Simulation summary

PbMg5S3Se3 [Cm, monoclinic] (P = 8 GPa) was studied in DFT (r2SCAN), where its conduction-band effective mass equals 1.03 m_e. Ni2GeSi [P21/m] (+2% biaxial strain in the (001) plane, other dimensions held) was studied in DFT-PBEsol, where its average nearest-neighbour interatomic distance equals 2.315 Å, its shortest bond length from Ni to its first coordination sphere equals 2.284 Å and its d_max from Ni to its first coordination shell equals 2.819 Å. Sr3HfTi2O9 [P4/mmm] was studied in DFT-PBEsol, where its m_h* (harmonic average over directions) equals 1.401 m_e. Within DFT (LDA), GaAl2N3 [P3m1, trigonal] is found to have a theoretical band gap E_g of 2.85 eV. Experiment gives GaAl2N3 (alloy, P63mc) a band gap of 4.87 eV (film, optical transmittance and reflectance). Within MACE-MPA-0 (machine-learned potential), ZrSSe [P3m1, trigonal] (remark: doubtful: it includes the strain energy of another functional's geometry) is found to have an E_form of -1.42 eV/atom. Within DFT-PBEsol, MgAl [R-3m, rhombohedral] (uniaxially strained by -3% along [1-100], zero transverse strain) is found to have an average nearest-neighbour interatomic distance of 2.941 Å, a shortest bond length from Mg to its first coordination sphere of 2.941 Å and a d_max from Mg to its first coordination shell of 3.035 Å. InGa3Te4 [P3m1, trigonal] was studied in PBE+D3(BJ), where its volume per atom equals 31.2 Å³ per atom. WMo3Se8 [Pmm2, orthorhombic] (ε_biax = -3.6% in the (010) plane) was studied in GFN1-xTB (tight binding) (remark: doubtful: it relaxed to a cell whose proportions differ from the given one's by over 8%), where its energy difference ΔE with respect to the unstrained lattice equals 28.00 meV per atom and its avg. in-plane stress (+ = tension) equals -6.686 GPa. Within DFT-PBEsol, Cd5ZnS5Se [P2, monoclinic] (ε_[001] = -1.5%, uniaxial) is found to have a m_h* (harmonic average over directions) of 0.282 m_e, an energy difference ΔE with respect to the unstrained lattice of 0.653 meV per atom and a tension-positive uniaxial stress of -0.517 GPa. Within DFT-PBEsol, K2RbScCl6 [Fm-3m, cubic] is found to have a volume per atom of 32.8 Å³ per atom. CdZnSi2O6 [R3, rhombohedral] was studied in PBE+D3(BJ), where its conduction-band effective mass equals 0.31 m_e. Within r2SCAN+rVV10, SrAg4SnO4 [C2, monoclinic] is found to have a m_h* (harmonic average over directions) of 1.530 m_e.